We ran HSE06 with spin-orbit coupling on AuGaS2 (space group P3m1) and found that its calculated E_gap is 1.06 eV. We ran DFT-HSE06 on TaSb3O7 (space group C2221) and found that its calculated E_gap is 2.02 eV. We ran GW (G0W0 from r²SCAN) on MgBeSn2As4 (space group I-4) (start: r²SCAN) and found that its calculated E_gap is 1.41 eV. When Y8RhPd8Bi7 (space group F-43m) is calculated with DFT-HSE06, the calculated E_gap is 0.00 eV. We ran DFT-HSE06 on Cs4ZrTe4 (space group P4_2/nmc) and found that its calculated E_gap is 3.02 eV. When Hg2SnS2Br2 (space group P2_1/c) is calculated with DFT-HSE06, the calculated E_gap is 2.69 eV. When LaVO4 (space group I41/a) is calculated with DFT-HSE06, the calculated E_gap is 4.68 eV. Measurements on LaVO4 (monoclinic monazite, P21/c) find a band gap of 3.5 eV (powder). We ran DFT-HSE06 on SiN2 (space group Pa-3) and found that its calculated E_gap is 6.74 eV. When Bi8In3AlNb4O28 (space group P2/m) is calculated with DFT-HSE06, the calculated E_gap is 3.02 eV. When CdZn3S4 (space group P-43m) is calculated with DFT-HSE06, the calculated E_gap is 2.88 eV. In experiments on Cd0.25Zn0.75S (alloy, P63mc), the band gap is 3.2 eV (film, optical absorption). We ran DFT-HSE06 on DySCl (space group P21/c) (remark: 4f levels left out) and found that its calculated E_gap is 3.66 eV. When Sr2OsH6 (space group Fm-3m) is calculated with an optimally tuned hybrid with spin-orbit coupling, the calculated E_gap is 3.95 eV. We ran DFT-HSE06 on lanthanum formate (space group R3m) and found that its calculated E_gap is 6.08 eV. We ran DD-RSH-CAM on thortveitite (Sc2Si2O7) (space group C2/m) and found that its calculated E_gap is 8.71 eV. When LaGeSbO6 (space group P312) is calculated with DFT-HSE06, the calculated E_gap is 5.57 eV. We ran rev-vdW-DF2 on Pt11GeS24 (space group R-3) and found that its calculated E_gap is 0.49 eV. We ran DFT-r2SCAN on Pd3Bi2S2 (space group C2/m) and found that its calculated E_gap is 0.00 eV. When orthorhombic magnesium silicon nitride is calculated with DD-r²SCANH, the calculated E_gap is 6.60 eV. In the lab, it shows a band gap of 5.6 eV (wurtzite-type superstructure, orthorhombic, powder, X-ray absorption and emission spectroscopy). When M'-LuTaO4 (space group P2/c) is calculated with DFT-r2SCAN, the calculated E_gap is 4.63 eV. We ran HSEsol on Mg7Cd8BeSe8S8 (space group Cm) and found that its calculated E_gap is 2.31 eV. When BaRuO4 (space group P2_1/c) is calculated with DFT-HSE06, the calculated E_gap is 2.50 eV. We ran DFT-HSE06 on Ba3AgN (space group P63/mmc) and found that its calculated E_gap is 0.00 eV. We ran DFT-r2SCAN on La2ZnO4 (space group Pnma) and found that its calculated E_gap is 3.28 eV. We ran DFT-HSE06 on KAlSiO4 (space group P31c) and found that its calculated E_gap is 6.40 eV.